Formula, Symmetry, Functional, V/N [A^3/atom], experiment
Cu2PbSnTe5, P3m1, DFT (LDA), 25.3, -
C, Ia-3, LAK, 5.7, "C (Fd-3m): volume 5.67 Å³/atom (313 K, diffraction)"